Within LDA, GeMgN2 in #160 (+2% biaxial strain in (0001), no Poisson relaxation) (remark: doubtful) is found to have a frequency of the lowest Γ-point optical mode (negative values denote imaginary frequencies) of 171.8 cm-1.
Within SevenNet-l3i5 (machine-learned potential), fcc Sb is found to have a single-crystal elastic constant C11 of 49.97 GPa, a single-crystal elastic constant C12 of 56.61 GPa and a single-crystal elastic constant C44 of 11.49 GPa.
GaInN2 in P-4m2 was studied in PBEsol, where its calculated min. direct gap equals 0.292 eV. Experiment gives In0.5Ga0.5N (alloy, wurtzite, P63mc) a band gap of 1.75 eV (film, 295 K, optical absorption).
A freestanding sheet of Hf3S6Se2Ta (under an in-plane biaxial strain of +6%) was studied in SCAN, where its calculated bandgap equals 0.0 eV.
Within SevenNet-l3i5 (machine-learned potential), WMoN2 in P-3m1 (+2.4% biaxial strain in the (0001) plane) is found to have an energy difference ΔE with respect to the unstrained lattice of 17.97 meV per atom and a mean in-plane normal stress in the tension-positive convention of 10.60 GPa.
Within PBE+D3(BJ), SnCdO2 in Amm2 is found to have a volume per atom of 17 Å^3/atom.
Within PBE, Cr3As2Sb in Pm is found to have an E_form of 0.0 eV/atom.
Mg3SSe2 in #119 was studied in PBEsol, where its volume per atom equals 25 Å^3/atom.